Computed values

fluorite-type LuH2 (Fm-3m), (110) surface, 7.0 Å film; PET-OMat-S (machine-learned potential); surface energy 1.11 J/m2
Sn2SiGeO8 (Immm); GGA-PBE; hole mass (harmonic mean over directions) 1.534 m_e; shear modulus (Hill average) 104.2 GPa; Young's modulus (Hill average) 264.4 GPa; highest zone-centre vibration of the computed cell 805.6 cm⁻¹; Poisson's ratio (Hill average) 0.269; longitudinal speed of sound in a polycrystal 7.390 km/s
lithium metatitanate (C2/c); GGA-PBEsol; calculated band gap 2.46 eV
Cr2VSe2Te4, nanosheet; r²SCAN (remark: doubtful); work function 5.03 eV
thallium gallium selenide (I4/mcm), (100) facet, 3.9-Å-thick slab; LDA; mean distance to the nearest neighbour 2.604 Å; distance between the film's outermost nuclei 2.489 Å; shortest distance between two atoms 2.420 Å
ordered ZnSe0.5S0.5 (P-4m2), neutral V(Se), +2% biaxial strain in the (001) plane, 32-atom supercell; PBE+D3(BJ); calculated widest gap near the Fermi level 1.887 eV; calculated gap between filled and empty levels 1.887 eV
lithium chloride (P6_3mc), (10-10) facet, 13.6-Å-thick slab; r²SCAN (remark: doubtful: it includes the strain energy of another functional's geometry); surface energy 0.25 J/m2
stannite Cu2ZnGeSe4 (I-42m), Mg substituting for Cu, 1 in 8; PET-OMat-S (machine-learned potential); substitution energy -1.35 eV
gamma-copper monobromide (F-43m), (110) facet, 7.9-Å-thick slab; revPBE+U (remark: doubtful: the cells may differ in a second way, such as a distortion that only some of them made, so their differences needn't come from the stated change); electron affinity 3.98 eV
cobalt monoboride (Pnma), (001) facet, 5.8-Å-thick slab; LDA; density of states within about 0.2 eV of the Fermi level 0.832 states/eV per atom
face-centered cubic gold; r²SCAN; bulk modulus 155 GPa [experiment: bulk modulus = 173.5 GPa (fcc, 298 K)]
ZnCdMg2O4 (P4/mmm); PBE+U; calculated band gap 0.28 eV
PbIn (C2/m); SevenNet-0 (machine-learned potential); volume 30.1 Å³/atom
Re2MoO9 (Cmmm), neutral Re vacancy, 24-atom cell; GGA-PBE; density of states within about 0.4 eV of the Fermi level 0.287 states/eV per atom
AlGa5As6 (Cm), neutral Al-on-As antisite (site 2 of 4), 36-atom cell, from the pure elements; GGA-PBE; formation energy 2.72 eV
HfZnO3 (C2/m); SevenNet-l3i5+D3(BJ) (machine-learned potential); shear modulus (Hill average) 45.72 GPa; Young's modulus (Hill average) 122.6 GPa; highest zone-centre vibration of the computed cell 690.8 cm⁻¹; Poisson's ratio (Hill average) 0.341; longitudinal speed of sound in a polycrystal 4.929 km/s; transverse speed of sound in a polycrystal 2.424 km/s
GeBiSbTe4, nanosheet; HSE (remark: doubtful); ionization potential 5.49 eV
GaAlN2 (P3m1), (11-20) surface, 6.3 Å film; PET-MAD-S 1.6 (machine-learned potential); surface energy 2.16 J/m2
Ge2N2O (Cmc2_1), (010) facet, 8.7-Å-thick slab; PBE0@PBE; calculated band gap 3.87 eV
Ga2In4TeSe5, nanosheet; GGA-PBE; ionization potential 5.52 eV
barium ferroniobate (P4/mmm); r²SCAN (remark: not the ground state); lattice constant a 4.033 Å; lattice constant c 8.268 Å
NbMnP2 (P-3m1), (10-10) facet, 8.6-Å-thick slab; MACE-MPA-0 (machine-learned potential); surface energy 1.33 J/m2
Zn3S2Se (R3m), (11-20) facet, 7.7-Å-thick slab; GGA-PBEsol; electron affinity 3.58 eV
CrV4Ta (F-43m), Mo(Ta), 1 of 4 replaced; r²SCAN; substitution energy 0.50 eV
Bi2Mg2Eu (P-3m1), (0001) facet, 7.6-Å-thick slab; r²SCAN+D4; magnetic moment 1.40 μB/atom
AlGaCu2O4 (P-3m1), neutral V(Al), simulation box of 32 atoms; RPBE; net spin moment of the cell 3 μB; largest spin moment on one atom 0.197 μB
TiTa2Co9 (P4/mmm), Ni substituting for Co (site 4 of 4), 11.1% Ni; GGA-PBE; density of states within about 0.4 eV of the Fermi level 1.012 states/eV per atom
SnMgO2 (P2_1/m), (010) facet, 3.5-Å-thick slab; LDA; electron affinity 3.33 eV
zirconium oxide (Ccce), N(O), 6.25% N doping, -3.6% biaxial strain in the (110) plane; RPBE; calculated widest gap near the Fermi level 2.434 eV; calculated gap between filled and empty levels 0.323 eV [experiment: ZrO2 (phase not stated): band gap = 5.8 eV (gate oxide)]
AlB2N3 (Imm2), C(N) (4-fold site), 1 of 15 replaced; GGA-PBE; substitution energy 3.78 eV
hcp metallic rhodium (P6_3/mmc), (10-11) facet, 12.3-Å-thick slab; PET-OMat-S (machine-learned potential); surface energy 2.11 J/m2
Ni2KSe2 (I4/mmm); GGA-PBEsol; volume 19.2 Å³/atom [experiment: volume = 20.49 Å³/atom (diffraction)]